Calculated properties

* 2H-SiGe, (0001) plane strained biaxially by +1.5%: revPBE theoretical smallest direct gap 0.257 eV
* TiCdLa2O6 (space group Fm-3m, cubic): DFT-PBEsol theoretical smallest direct gap 2.169 eV
* GeSnSSe (space group R3m, rhombohedral): GW (G₀W₀@PBE) (remark: doubtful: the gap is so narrow that the bands may be crossed or inverted) theoretical smallest direct gap 0.135 eV
* WMoTe4 (space group P-6m2): optB88-vdW theoretical smallest direct gap 0.926 eV
* BiSbSeTe2 (space group R3m): HSE06@PBE (remark: doubtful: the gap is so narrow that the bands may be crossed or inverted) theoretical smallest direct gap 0.017 eV
* In3AlP4 (space group Amm2), +2% uniaxial strain along [010], other dimensions held: DFT-PBE theoretical smallest direct gap 0.762 eV [experimental value: In3AlP4 (alloy, P63mc): band gap 2.05 eV (nanostructure, 300 K, cathodoluminescence)]
* gallium telluride (GaTe), sheet: DFT-r2SCAN theoretical smallest direct gap 2.080 eV
* NbAlTe4 (space group I222, orthorhombic): DFT-r2SCAN theoretical smallest direct gap 0.810 eV
* Al2ScYN4 (space group Pmm2, orthorhombic), uniaxial [100] strain of -4.5%: GW (G₀W₀@PBE) theoretical smallest direct gap 1.805 eV
* AlGa4As4Sb (space group Imm2, orthorhombic), -3.6% uniaxial deformation along [001], cell otherwise fixed: GW (G₀W₀@PBEsol) theoretical smallest direct gap 0.977 eV
* 21R-SiC (space group R3m): DFT-PBE theoretical smallest direct gap 2.954 eV [experimental value: SiC (3C, F-43m): smallest direct gap 6.0 eV (298 K)]
* TiSiC2 (space group Cm, monoclinic), +1.6% (001) biaxial strain, out-of-plane dimension fixed: HSEsol theoretical smallest direct gap 1.655 eV
* BST50 (BaSrTi2O6) (space group Pm, monoclinic): GW (G₀W₀@PBE) theoretical smallest direct gap 3.892 eV [experimental value: BaSrTi2O6 (alloy, Pm-3m): smallest direct gap 3.96 eV (film, optical transmittance)]
* Cd3Hg3SeTe5 (space group P3m1, trigonal), in the Hg3Zn3SeTe5 lattice: DFT-r2SCAN theoretical smallest direct gap 0.338 eV
* TaSbO5 (space group I4mm, tetragonal), at 4.5 GPa: DFT-PBE theoretical smallest direct gap 2.110 eV
* theta-aluminum oxide, +1.6% uniaxial deformation along [010], cell otherwise fixed: BLYP+D3(BJ) theoretical smallest direct gap 5.202 eV [experimental value: unstrained Al2O3 (α, R-3c): band gap 8.8 eV (300 K)]
* Ge3Si3N8 (space group P-6, hexagonal): DFT-PBEsol theoretical smallest direct gap 2.844 eV
* AlGa5As6 (space group P3m1, trigonal), (0001) plane strained biaxially by -1.2%: HSE06@PBE theoretical smallest direct gap 1.522 eV
* La2Si2O7 (space group Fd-3m), -2.4% uniaxial strain along [001], other dimensions held: DFT-HSE06 theoretical smallest direct gap 5.730 eV
* Ge8SSe7 (space group Cm), -2.25% uniaxial strain along [010]: HSE06@PBE theoretical smallest direct gap 1.381 eV
* K2BrI (space group P4/mmm): DFT-HSE06 theoretical smallest direct gap 5.164 eV
* ScBN2 (space group P3m1, trigonal), in the InBN2 lattice: LAK theoretical smallest direct gap 2.191 eV
* indium(I) bromide (InBr) (space group Cmcm, orthorhombic), at 3 GPa: TASK theoretical smallest direct gap 1.907 eV [experimental value: InBr (Cmcm) at ambient pressure: smallest direct gap 2.33 eV (2 K, polarised reflection)]
* Sc3BN4 (space group P3m1, trigonal): DFT-r2SCAN theoretical smallest direct gap 2.373 eV